Formula & Space group & expt. & Method & Mean atomic volume [Å³/atom] \\
\hline
LaTh2H6 & P-3m1, No. 164 & - & r²SCAN+rVV10 & 14 \\
CsCuF3 & P4/mbm, No. 127 & - & r²SCAN+rVV10 & 16 \\
CaPtSiH & P4/nmm & - & DFT-r2SCAN & 16 \\
Sr2SbI & Fd-3m, No. 227 & - & r²SCAN+rVV10 & 39 \\
potassium trichloronickelate(II) (KNiCl3) & Pnma, No. 62 & KNiCl3 (P63cm): volume = 23.80 Å³/atom (diffraction) & r²SCAN+U & 22 \\
SrHfF6 & Cmme, No. 67 & SrHfF6 (P21/c): volume = 15.94 Å³/atom (293 K, diffraction) & DFT-HSE06 & 14 \\
LaSeS & Immm, No. 71 & - & DFT-r2SCAN & 28 \\
LiYbSn & P-6m2, No. 187 & - & DFT-r2SCAN & 24 \\